Simulation summary

Compound  Symmetry  Case  experiment  Method  Remark  Result
ZrAuAl2  P4/mmm  on the lattice of ZrAuGa2  -  LAK  -  density of states N(E) averaged over approximately E$_{F}$ ± 0.2 eV 0.389 states/eV per atom; average electron speed at the Fermi level 6.377 10⁵ m/s
Al$_{2}$Ge$_{4}$O$_{11}$  P$\bar{1}$  -  -  HSE06+D3(BJ)  -  B$_{0}$ 49 GPa
Ag2CdSiS4  Pmn21  +1.2% shear strain between [010] and [100]  -  PET-OMAD-S (machine-learned potential)  -  E$_{strain}$ 0.129 meV/atom; tangential stress 0.171 GPa
ordered MoGe$_{0.25}$Sn$_{0.75}$  P$\bar{4}$3m  -  -  DFT-PBEsol  without LO-TO splitting  highest optical phonon frequency at Γ 252 cm⁻¹
B$_{2}$NP  P$\bar{4}$m2  (110) in-plane biaxial strain of +1.2%  -  DFT (LDA)  -  cell volume per atom 8.5 Å3/atom
Nb$_{2}$V$_{4}$N$_{3}$ (niobium vanadium nitride)  C2  -  -  DFT (LDA)  doubtful: it includes the strain energy of another functional's geometry  formation enthalpy -1.19 eV atom⁻¹
AgZrRuRh  F-43m  -  -  PET-OMat-S (machine-learned potential)  -  Hill shear modulus 34.46 GPa; E$_{Hill}$ 96.58 GPa; single-crystal elastic constant C11 172.6 GPa; single-crystal elastic constant C12 158.4 GPa; single-crystal elastic constant C44 83.96 GPa; ν$_{H}$ 0.401
ordered Sn$_{0.5}$Si$_{0.5}$O$_{2}$  Cmmm  under +4.5% shear between [001] and [010]  -  PET-OMat-S (machine-learned potential)  -  directionally averaged lattice thermal conductivity κ$_{L}$ at room temperature 19.09 W/(m·K); mean κ$_{lat}$ of the monoisotopic crystal at room temperature 19.70 W/(m·K)
pyrite-type zinc dioxide  -  (001) in-plane biaxial strain of -1.5%  -  DFT-r2SCAN  -  cell volume per atom 9.5 Å3/atom
intermetallic RePt$_{8}$  I4/mmm  -  -  GFN1-xTB (tight binding)  -  single-crystal elastic constant C11 179.0 GPa; single-crystal elastic constant C12 189.3 GPa; single-crystal elastic constant C13 169.2 GPa; single-crystal elastic constant C33 196.6 GPa; single-crystal elastic constant C44 9.95 GPa
TlF  P4/nmm  at 1 GPa  TlF (P4/nmm) at ambient pressure: volume = 21.91 Å³/atom (diffraction)  vdW-DF3-opt2  -  cell volume per atom 20.4 Å3/atom
ordered Ba$_{0.5}$Ca$_{0.5}$ZnSn  P$\bar{3}$m1  -  -  PET-OMat-S (machine-learned potential)  without LO-TO splitting  highest optical phonon frequency at Γ 184 cm⁻¹
ordered Mg$_{0.4}$Zn$_{0.6}$Te  I$\bar{4}$m2  -  -  optB86b-vdW  doubtful: it includes the strain energy of another functional's geometry  formation enthalpy -0.58 eV atom⁻¹
intermetallic LaNi$_{5}$Al$_{2}$  I4/mmm  -  -  PET-OMat-S (machine-learned potential)  -  B$_{0}$ 117 GPa
Rh5Zn  P4/mmm  -  -  r2SCAN+D3(BJ)-ATM  -  cell volume per atom 13.6 Å3/atom
RbKPdBr4  Pmmm  at 1.5 GPa  -  vdW-DF2  -  frequency of the lowest Γ-point optical mode (negative values denote imaginary frequencies) 65.36 cm⁻¹